Benchmark for Sr11Sb10 (I4/mmm)

Volume: calculated: r2SCAN+rVV10 33.97 Å³/atom | experiment: 33.36 Å³/atom (130 K, diffraction)